We ran r²SCAN on a H_i center in SrInAs (P4/nmm) and found that its change of the cell's net moment with one H atom added is 0.00 μB.
When Lu2Be2GeO7 (P-421m) is calculated with HSE, the calculated least direct gap is 6.19 eV.
We ran r²SCAN on the (10-1) surface of Ag2CdSiSe2S2 (Pc) and found that its surface energy is 0.3 J/m2.
When Zr4MnBi2 (I4/mcm) is calculated with r²SCAN, the surface energy of the lowest termination of the easiest face is 0.77 J/m² and the work function of the lowest termination of the easiest face is 4.85 eV.
Measurements on SmCo4B (P6/mmm) find a saturation moment per atom of 0.5 μB. When SmCo4B (P6/mmm) is calculated with r²SCAN (remark: 4f moments left out; the magnetic order is undecided), the largest atomic moment is 1.92 μB, the magnetisation is 0.68 T and the size of the spin polarisation at Fermi level is 29 %.
When a neutral V_Mg center in Mg3Ga2S6 (R3) (under magnesium-rich conditions) is calculated with r²SCAN, the formation energy is 4.7 eV.
We ran r²SCAN on Y6Zn23 (Fm-3m) and found that its shear modulus is 49 GPa and its Young's modulus is 122 GPa.
When Sc2PdCu (P4/mmm) is calculated with r²SCAN, the shear modulus is 41 GPa and the Young's modulus is 108 GPa.
We ran r²SCAN on the (010) surface of LiGe2N3 (Cmc21) and found that its surface energy is 1.6 J/m2.
When Ni2Pd (Immm) is calculated with r²SCAN, the calculated band gap is 0.0 eV.
We ran r²SCAN on Cu4Sn (I4/m) and found that its density is 9.19 g/cm³, its cohesive energy is 3.72 eV/atom and its states at Fermi level is 0.24 per eV per atom.
When PdSbO4 (I41md) is calculated with r²SCAN, the shear modulus is 67 GPa and the Young's modulus is 179 GPa.
When the (100) HgIn2Se4 surface (I-4) is calculated with r2SCAN+rVV10 (remark: about 0.3 eV less on a face of like energy), the semilocal electron affinity is 5.38 eV and the semilocal ionisation energy is 6.38 eV.
Measurements on AgVO3 (C2/c) find a volume of 14.08 Å³/atom (diffraction). We ran r²SCAN on α-AgVO3 (C2/c) and found that its volume is 14 Å³/atom.
When Y2Ge2O7 (P43212) is calculated with the study of doping limits (r2SCAN, against HSE06's band edges), the n-type doping limit below the conduction-band bottom is 0.97 eV and the p-type doping limit above the valence-band top is 1.94 eV.
When NdB (Cmcm) is calculated with r2SCAN+D4, the bulk modulus is 60 GPa.
When the (001) β-BiTaO4 surface is calculated with band alignment in G0W0 (on r2SCAN's bands) (remark: about 0.5 eV less on a face of like energy), the barrier for electrons from CdTe by G0W0 at the most stable face is 1.76 eV.
When La2Sc2O5 (Imma) (pH: 7) is calculated with a Pourbaix diagram (r2SCAN, with tabulated energies of ions and oxides), the driving force to decompose in water at pH 7 and 1.23 V is 0.93 eV per atom, the share of its atoms other than O and H that dissolve or leave as gas at pH 7 and 1.23 V is 50 % and the volume of the solids with oxygen that it turns into at pH 7 and 1.23 V, over its own is 0.5.
When In3PTe3 (Pmn21) is calculated with r²SCAN, the net magnetic moment is 0.0 μB/atom.
When the (213) AgCuZnGeTe4 surface (I-4) is calculated with r2SCAN+rVV10, the surface energy is 0.5 J/m2.
We ran RPBE on the (0001) Mn6Co5Ge surface (P3m1) (slab: large) and found that its adsorption energy of C by RPBE is 1.57 eV, its adsorption energy of O by RPBE is -0.34 eV and its adsorption energy of C less that of O by RPBE is 1.91 eV.
We ran r2SCAN+U on angelellite (Fe4O3(AsO4)2) (P-1) and found that its bulk modulus is 131 GPa.
When the (011) post-perovskite CaSnO3 surface is calculated with r²SCAN, the surface energy is 1.3 J/m2.
We ran HSE on Fe2(C2O4)(HPO4)2·2H2O (P-1) and found that its calculated band gap is 4.2 eV.
When the (11-1) LuRuO4 surface (P21/c) is calculated with r²SCAN, the ionization energy is 6.0 eV.
When the (10-10) surface of Ti3GeN2 (P63/mmc) is calculated with r²SCAN, the surface energy is 1.6 J/m2.
When the (110) Zr4Ni2N surface (Fd-3m) (slab: large) is calculated with RPBE, the adsorption energy of O by RPBE is -3.226 eV.
When ZrCu6Si2 (P4/mmm) is calculated with r2SCAN+rVV10, the shear modulus is 57 GPa and the Young's modulus is 152 GPa.
We ran r²SCAN on Sc10Ga3Sb3 (Amm2) and found that its volume is 22 Å³/atom.
We ran r²SCAN on W2BeB (Amm2) (remark: −1.34 eV on another face) and found that its adsorption energy of NH3 by r2SCAN is -1.09 eV.
When paraguanajuatite (Bi2Se3) (element: Bi) is calculated with r2SCAN, initial state alone, the mean initial-state estimate of the Bi 4f7/2 binding energy is 157.32 eV and the range of the initial-state estimates of Bi 4f7/2 over the sites is 0.00 eV.
When AgMg3Al4(HPO4)4(PO4)4·8H2O (P1) is calculated with r²SCAN, the calculated band gap is 1.0 eV.